First-principles data

PET-OMAD-S (machine-learned potential) run on NaYAsBr (space group R3m), (0001) biaxial strain, ε = -1% finished: min. optical phonon freq. at Γ (imag. as negative) = 76.62 1/cm
DFT-PBE run on Pb2NCl (space group R-3m), under an applied pressure of 1 GPa finished: unit cell dimension a = 3.778 Å, c-axis length = 22.09 Å, density ρ = 8.462 g/cm³, mean NN distance = 2.731 Å, distance from lead to the closest atom in its first coordination shell = 2.586 Å, longest Pb bond length in the first coordination shell = 2.586 Å
rev-vdW-DF2 run on Sr2ZrNbO6 (strontium zirconium niobium oxide) (space group P4/mmm) finished: calculated E_gap = 0.00 eV
rigid-ion Morse (force field) run on tetragonal perovskite barium titanate (remark: doubtful) finished: mean atomic volume = 12.8 Å^3/atom; vs observed: volume 12.85 Å³/atom (diffraction)